First-principles data

1. intermetallic Au2Cu (P-3m1, trigonal), (0001) biaxial strain, ε = -0.75%: SevenNet-l3i5 (machine-learned potential) mean atomic volume 16.3 A^3/atom
2. HfZrSi2O8 (Amm2, orthorhombic): MACE-MPA-0 (machine-learned potential) mean atomic volume 11.9 A^3/atom
3. Pb2SbNbO6 (Amm2, orthorhombic): GGA-PBEsol mean atomic volume 15.5 A^3/atom
4. Ti3Nb3Al2C4 (P-3m1), -1% biaxial strain in the (0001) plane: PET-OMAD-S (machine-learned potential) mean atomic volume 12.7 A^3/atom
5. In2AlGaP3As (Cm, monoclinic): r²SCAN mean atomic volume 23.5 A^3/atom
6. intermetallic Zr2Ag (I4/mmm, tetragonal): GGA-PBE mean atomic volume 21.5 A^3/atom; vs experimental value: volume 21.08 Å³/atom (diffraction)
7. YInSc5N7 (Cm), +1% biaxial strain in the (001) plane: GGA-PBE mean atomic volume 12.4 A^3/atom
8. BaCaZr2O6 (barium calcium zirconium oxide) (P4/mmm, tetragonal): MACE-MPA-0 (machine-learned potential) mean atomic volume 14.9 A^3/atom
9. cobalt(II) oxide (R3m, rhombohedral), (0001) biaxial strain, ε = -2%: rigid-ion Morse (force field) mean atomic volume 11.7 A^3/atom; vs experimental value: unstrained CoO (Fm-3m): volume 9.71 Å³/atom (diffraction)
10. Pr3GaC (praseodymium gallium carbide) (Pm-3m, cubic): GGA-PBE mean atomic volume 24.4 A^3/atom
11. K4Cd2CS2 (P4/mmm, tetragonal), at p = 1 GPa: revPBE mean atomic volume 28.1 A^3/atom
12. CdHgS2 (cadmium mercury sulfide) (P3m1, trigonal): PET-OMat-S (machine-learned potential) mean atomic volume 26.6 A^3/atom
13. Li2HfTeO6 (R3, rhombohedral): revTPSS mean atomic volume 10.6 A^3/atom
14. purple plague (AuAl2): GGA-PBEsol mean atomic volume 18.0 A^3/atom; vs experimental value: volume 18.00 Å³/atom (diffraction)
15. GeTiO4 (P-3m1, trigonal), ordering with P-3m1 symmetry, 62% of pairs unlike: LDA+U mean atomic volume 22.7 A^3/atom
16. Pb2MgMoO6 (lead magnesium molybdenum oxide) (I4/m, tetragonal), (001) biaxial strain, ε = -1%: LDA mean atomic volume 12.1 A^3/atom